Formula, Symmetry, System, lab value, Theory, Remark, Formation energy [eV/atom]
monoclinic ScY2BN4, P2/m, -, -, PET-MAD-S 1.6 (machine-learned potential), -, -0.97
FeSe2, Pa-3, -, "FeSe2 (Pnnm): formation enthalpy -108.7 kJ/mol (powder, 298.15 K, assessed thermochemical data)", LDA, doubtful: it includes the strain energy of another functional's geometry, -0.50
cubic TaPb2TiO6, Fm-3m, -, -, SevenNet-0 (machine-learned potential), -, -2.24
orthorhombic AlB5As6, Amm2, -, -, LDA, -, 0.50
tetragonal GaCdMn6C2, P4/mmm, -, -, r²SCAN, doubtful: it includes the strain energy of another functional's geometry, -0.10
trigonal Al2LuLaO6, P-3m1, -, -, GGA-PBE, doubtful, -3.10
hexagonal Bi5CoDy3, P63/mcm, -, -, GGA-PBE, -, -0.40
hexagonal CrNbSi, P-62m, -, -, GGA-PBEsol, -, -0.56
hexagonal SnInHgAu2, P-6m2, -, -, PBE+D3(BJ), -, -0.10
trigonal SnCdPCl, P3m1, -, -, optB88-vdW, doubtful: it includes the strain energy of another functional's geometry, -0.25
monoclinic AgLiP2S6, C2, -, -, GGA-PBE, doubtful: it includes the strain energy of another functional's geometry, -0.35
tetragonal TiGeO4, P-4m2, -, -, revPBE, -, -1.96
monoclinic RuTiCN, Cm, -, -, PET-MAD-S 1.6 (machine-learned potential), -, -0.51
hexagonal MoZrN2, P-6m2, -, -, PET-OMat-S (machine-learned potential), -, -0.90
RuCo3GeSi3, R3, -, -, GGA-PBE, -, -0.48
orthorhombic Au2Se3, Fdd2, -, -, SevenNet-l3i5 (machine-learned potential), -, -0.03
monoclinic TiSiN2O, Cc, -, -, GGA-PBE, doubtful: it includes the strain energy of another functional's geometry, -1.68
trigonal Sn2Ge5Si, P3m1, -, -, GGA-PBEsol, -, 0.08
Ta3MoSe8, -, sheet, -, GGA-PBE, doubtful: it includes the strain energy of another functional's geometry, -0.72
GeO, Cmce, -, GeO (phase not stated): formation enthalpy -261.9 kJ/mol (298 K), SevenNet-0 (machine-learned potential), doubtful: it includes the strain energy of another functional's geometry, -1.10
trigonal Ga4Se3S, P3m1, -, -, GGA-PBE, doubtful: it includes the strain energy of another functional's geometry, -0.59
monoclinic SnZrPb2O6, Cm, -, -, LAK, doubtful: it includes the strain energy of another functional's geometry, -2.31
CdHgSSe, R3m, -, -, LDA, -, -0.39
rhombohedral NiPtSi4, R-3m, -, -, GGA-PBEsol, -, -0.45
orthorhombic NbTaO5, Pmc21, -, -, PW91, -, -2.78
monoclinic ZnLiN, P21/c, -, "ZnLiN (F-43m): formation enthalpy -137 kJ/mol (powder, high-temperature oxide melt drop solution calorimetry)", GGA-PBEsol, -, -0.29
monoclinic GaIn3N4, Cm, -, -, PET-MAD-S 1.6 (machine-learned potential), -, -0.22
tetragonal AlIn6As7, I-4m2, -, -, PBE+D4, doubtful: it includes the strain energy of another functional's geometry, -0.20
tetragonal MoHg2O4, I4/mmm, -, -, GGA-PBE, -, -0.97
orthorhombic Ga7InN8, Cmm2, -, -, optB88-vdW, doubtful: it includes the strain energy of another functional's geometry, -0.39
trigonal Ge2Ga2Te5, P-3m1, -, -, LDA, -, -0.13
monoclinic Y2Tl2S3O, Pm, -, -, GGA-PBE, doubtful: it includes the strain energy of another functional's geometry, -1.73